Ga6La2Mn, thin film exposing the (111) face, ≈10-Å-thick layer with the outermost Ga substituted by Cd, indices in the ordered crystal's lattice basis
functional: DFT-PBE
N(E) within ~0.2 eV of E_F: 0.976 states/eV per atom
spin polarization ratio near the Fermi energy: -2.52 %
largest on-site spin moment: 2.980 Bohr magnetons

monoclinic tungsten diphosphide, (1 0 0) surface, film 14.8 angstroms in thickness
functional: PBE+rVV10L
N(E) within ~0.2 eV of E_F: 0.420 states/eV per atom

Cu (copper) (space group Fm-3m, cubic), (0 0 1) surface, film 5.3 angstroms in thickness
functional: r²SCAN+D3(BJ)
N(E) within ~0.2 eV of E_F: 0.301 states/eV per atom

L10 FePt (space group P4/mmm, tetragonal)
functional: DFT-PBEsol
N(E) within ~0.2 eV of E_F: 0.644 states/eV per atom
average Fermi velocity: 5.069 10⁵ m/s
spin polarization ratio near the Fermi energy: -35.52 %
largest on-site spin moment: 2.851 Bohr magnetons
experimental value: ordered moment = 2.8 μB (for Fe, by neutron diffraction, on a bulk sample)

Al3Zn2, thin film exposing the (010) face, t_film ≈ 14 Å, surface ∥ parent {110}_cubic, outermost Al → In
functional: DFT-PBEsol
remark: doubtful
N(E) within ~0.2 eV of E_F: 0.388 states/eV per atom

AlCu (space group R-3m, rhombohedral), (11-20) surface, film 8.2 angstroms in thickness
functional: DFT (LDA)
N(E) within ~0.2 eV of E_F: 0.448 states/eV per atom

ZrAlC2 (space group P4/mmm), (110) surface, 11.4 Å film
functional: DFT-PBEsol
N(E) within ~0.2 eV of E_F: 0.616 states/eV per atom

C5TaZr4 (space group I4/mmm, tetragonal), (1 1 0) surface, film 9.2 angstroms in thickness
functional: rev-vdW-DF2
N(E) within ~0.2 eV of E_F: 0.200 states/eV per atom

AgCu2Sn (space group Pmn21, orthorhombic), (1 0 0) surface, film 8.9 angstroms in thickness
functional: DFT-PBE
N(E) within ~0.2 eV of E_F: 0.297 states/eV per atom

GeSiSn2 (space group R3m, rhombohedral)
functional: DFT (LDA)
N(E) within ~0.2 eV of E_F: 0.181 states/eV per atom
average Fermi velocity: 4.773 10⁵ m/s

Ni2ZnGa (space group P4/mmm), (110) surface, 8.1 Å film
functional: DFT-PBEsol
N(E) within ~0.2 eV of E_F: 0.538 states/eV per atom

Cr2P3W (space group P-6m2, hexagonal), (11-20) surface, film 4.7 angstroms in thickness
functional: DFT-r2SCAN
remark: doubtful
N(E) within ~0.2 eV of E_F: 0.517 states/eV per atom

C2CrTi (space group R-3m, rhombohedral), (11-20) surface, film 7.3 angstroms in thickness
functional: DFT-PBEsol
remark: doubtful
N(E) within ~0.2 eV of E_F: 0.564 states/eV per atom

IrSn4 (space group Ccce), (110) surface, 8.5 Å film
functional: DFT-PBE
remark: doubtful
N(E) within ~0.2 eV of E_F: 0.481 states/eV per atom

MnP-type nickel monosilicide (space group Pnma, orthorhombic), (0 0 1) surface, film 10.9 angstroms in thickness
functional: vdW-DF-C09
N(E) within ~0.2 eV of E_F: 0.358 states/eV per atom

CoCuNi (space group I4mm, tetragonal), (1 0 0) surface, film 6.2 angstroms in thickness
functional: DFT-PBE
N(E) within ~0.2 eV of E_F: 1.097 states/eV per atom
spin polarization ratio near the Fermi energy: -67.81 %
largest on-site spin moment: 1.848 Bohr magnetons